{"formula": "CdSiN₂", "sg": "#122", "case": "-1.5% (001) biaxial strain", "xc": "HSE06 hybrid DFT", "theoretical smallest direct gap [eV]": 3.712}
{"formula": "CN", "sg": "#58", "case": "+1% biaxial (010) strain at constant perpendicular cell length", "xc": "r2SCAN meta-GGA", "theoretical smallest direct gap [eV]": 4.687}
{"formula": "RbTl₂TaO₄", "sg": "#8", "xc": "HSE06 hybrid DFT", "theoretical smallest direct gap [eV]": 4.350}
{"formula": "ordered Mg₀.₅Zn₀.₅O", "sg": "#187", "xc": "HSE12", "theoretical smallest direct gap [eV]": 4.311, "observed": "Mg0.5Zn0.5O (alloy, P63mc): band gap = 4.5 eV (film)"}